Computed values

[HSE06 hybrid DFT] orthorhombic CaCu3O4 [Cmmm], -1.5% uniaxial strain along [010] (remark: doubtful): largest atomic spin magnetic moment = 0.648 μ_B
[PBE+U] cubic Ni3AgO4 [Fm-3m]: largest atomic spin magnetic moment = 1.650 μ_B
[r²SCANh] trigonal Zr2TiVS8 [P-3m1]: largest atomic spin magnetic moment = 1.313 μ_B
[TASK] cubic MnZnGa4O8 [F-43m]: largest atomic spin magnetic moment = 4.556 μ_B
[DFT-LDA] monoclinic Zr2Ti2CrN5 [Cm], spins up-up-down: largest atomic spin magnetic moment = 1.718 μ_B
[HSE06 hybrid DFT] rhombohedral ZnMoF6 [R-3]: largest atomic spin magnetic moment = 1.732 μ_B
[LDA+U] cubic Ba2MnMoO6 [Fm-3m] (remark: doubtful: the result may owe much to the strain of another method's geometry): largest atomic spin magnetic moment = 4.274 μ_B [measured: ordered moment = 3.87 μB (for Mn, in a non-collinear model, at 1.5 K, by neutron diffraction, on a powder)]
[HSE06 hybrid DFT] hexagonal GdScO3 (gadolinium scandate) [P63/mmc]: largest atomic spin magnetic moment = 6.837 μ_B
[MS1] orthorhombic Ca3MnN3 [Cmcm] (remark: not the ground state): largest atomic spin magnetic moment = 1.696 μ_B
[LDA+U] rhombohedral NiMoF6 [R-3], +2.4% uniaxial strain along [0001], other dimensions held: largest atomic spin magnetic moment = 1.702 μ_B
[AM05] orthorhombic HfFe2O [Cmmm], spins parallel: largest atomic spin magnetic moment = 2.533 μ_B
[PBEsol+SOC] K2NiF4-type La2NiO4: largest atomic spin magnetic moment = 1.191 μ_B, largest orbital moment magnitude on any atom = 0.079 μ_B [measured: La2NiO4 (P42/ncm): ordered moment = 1.7 μB (for Ni, roughly)]